PBEsol run on MgZnO2 in P3m1, +4.5% uniaxial strain along [0001] finished: unit cell dimension a = 3.224 Å, lattice parameter c = 5.361 Å, mass density = 4.187 g cm⁻³, average nearest-neighbor distance = 1.982 Å, min. O–1NN distance = 1.970 Å, d_max from O to its first coordination shell = 2.009 Å
r2SCAN+SOC run on AuGeLa in P63mc, #186, +1.5% biaxial strain in the (0001) plane (remark: doubtful) finished: mean density of states in a window of roughly ±0.2 eV centred on EF = 0.135 states/eV per atom
PBEsol run on purple plague (AuAl2) in Fm-3m, +2% biaxial strain in the (001) plane, other dimensions held finished: phonon contribution to the basal-plane electrical resistivity at 300 K = 6.245 μΩ·cm, 300 K lattice-scattering resistivity along c = 6.439 μΩ·cm, electron-phonon interaction constant lambda = 0.352, electronic mean free path at T = 300 K = 17.45 nm; vs experiment: unstrained AuAl2 (Fm-3m): resistivity 8 μΩ cm (295 K, quoted from Jan et al.)
r2SCAN run on hcp Sc in P63/mmc finished: mean density of states in a window of roughly ±0.2 eV centred on EF = 1.923 states/eV per atom, mean Fermi speed = 2.375 10⁵ m/s, Drude plasma energy ħω_p averaged over directions = 3.792 eV, ħω_p,ab = 3.087 eV, intraband plasma frequency ωp (E ∥ c) = 4.907 eV, ρ × λ (directional average) = 9.089 10⁻¹⁶ Ω m²
rev-vdW-DF2 run on Li in Im-3m, +1.6% biaxial strain in the (001) plane finished: mean density of states in a window of roughly ±0.2 eV centred on EF = 0.482 states/eV per atom, mean Fermi speed = 8.312 10⁵ m/s, Drude plasma energy ħω_p averaged over directions = 6.713 eV, ħω_p,ab = 6.684 eV, intraband plasma frequency ωp (E ∥ c) = 6.771 eV, ρ × λ (directional average) = 9.389 10⁻¹⁶ Ω m²; vs experiment: unstrained Li (Im-3m): plasma energy 6.4 eV (Drude fit to optical data), plasma energy 6.4 eV (by fitting optical data)
PET-OMAD-S (machine-learned potential) run on Na2O in Fm-3m finished: isotropic Poisson ratio (VRH) = 0.247, longitudinal sound velocity vl (polycrystalline) = 6.061 km s⁻¹, transverse sound velocity vt of the polycrystalline aggregate = 3.512 km s⁻¹, Debye temperature (elastic) = 479.4 K
r2SCAN run on Nb2TaW in Fm-3m, #225, on the lattice of TaWMo2 finished: mean density of states in a window of roughly ±0.2 eV centred on EF = 0.913 states/eV per atom, mean Fermi speed = 6.930 10⁵ m/s
r2SCAN run on Al2GaN3 in I4/mmm, #139, -1.5% biaxial strain in the (100) plane finished: effective mass of electrons = 0.50 m₀